Computed values

1. scheelite-type CaMoO4 (I41/a): r2SCAN0 static dielectric constant 10.3 [observed: static permittivity 10.79 (scheelite, tetragonal, ceramic, microwave dielectric measurement)]
2. LiGdF4 (I41/a, No. 88): vdW-DF2 lattice constant a 5.302 Å, lattice constant c 11.212 Å
3. GdB6 (Pm-3m, No. 221): PBE+D3 calculated band gap 0.00 eV
4. GdNi (Cmcm, No. 63): PBE0 volume 20.6 Å³ per atom [observed: volume 20.62 Å³/atom (diffraction)]
5. huebnerite MnWO4: BEEF-vdW volume 11.9 Å³ per atom [observed: volume 11.58 Å³/atom (diffraction)]
6. Mo2S3 (P21/m, No. 11): SCAN formation energy -0.79 eV per atom [observed: formation enthalpy -407 kJ/mol (298 K)]
7. Co2B (I4/mcm, No. 140): HSEsol volume 8.4 Å³ per atom [observed: volume 8.85 Å³/atom (diffraction)]
8. Ag6Mo10O33 (P-1, No. 2): HSE (remark: it relaxed far from the starting structure) volume 14.4 Å³ per atom [observed: volume 13.71 Å³/atom (diffraction)]
9. Ga4SnS7 (Pc, No. 7): HSE06, corrected for spin-orbit coupling formation energy -0.75 eV per atom
10. Fe2BP3O12 (P63/m, No. 176): optB88-vdW spin moment of Fe 3.75 μB
11. scheelite-type KIO4: BLYP lattice constant a 5.938 Å, lattice constant c 13.265 Å [observed: a = 5.726, c = 12.607 Å (single crystal, 297 K, single-crystal X-ray diffraction)]
12. gamma-Ni2SiO4: rVV10 bulk modulus 200 GPa [observed: bulk modulus 223 GPa (γ, spinel, powder, isothermal, assumed K' = 4.0, hydrostatic X-ray compression)]
13. Co2VGa (Fm-3m): RPBE volume 12.3 Å³ per atom [observed: volume 12.08 Å³/atom (diffraction)]
14. parascandolaite (KMgF3): r2SCANh calculated band gap 9.42 eV
15. BaH2 (Pnma, No. 62): MS2 calculated band gap 3.30 eV
16. Th3P4-type La3Te4: r2SCAN0 Debye temperature 166 K [observed: Debye temperature 205 K (calorimetric, low-temperature heat capacity)]
17. L12 TiRh3: rVV10 longitudinal speed of sound 6.17 km/s, transverse speed of sound 3.49 km/s, Debye temperature 469 K [observed: Debye temperature 526 K (calorimetric)]
18. Tl2BiP2S7 (C2/c, No. 15): OFR2 volume 25.6 Å³ per atom [observed: volume 25.30 Å³/atom (175 K, diffraction)]
19. Tb4GaSbS9 (Aea2), on the r2SCAN structure: LAK (remark: 4f levels left out) calculated least direct gap 2.91 eV [observed: band gap 2.44 eV (orthorhombic)]
20. beta-Ag2MoO4: r²SCAN cohesive energy 4.56 eV per atom
21. ZnAl2O4 spinel, single point on the r2SCAN geometry: HSE calculated band gap 5.99 eV
22. tetragonal CsO2: MS2 formation energy -0.95 eV per atom [observed: formation enthalpy -68.4 kcal/mol (298 K)]
23. MnP-type CoP: HSE06+D3 lattice constant a 4.961 Å, lattice constant b 3.166 Å, lattice constant c 5.421 Å [observed: a = 5.08, b = 3.28, c = 5.59 Å (powder X-ray diffraction, on the paper's own axes)]
24. HgSb4S8 (C2/c): MS2 formation energy -0.25 eV per atom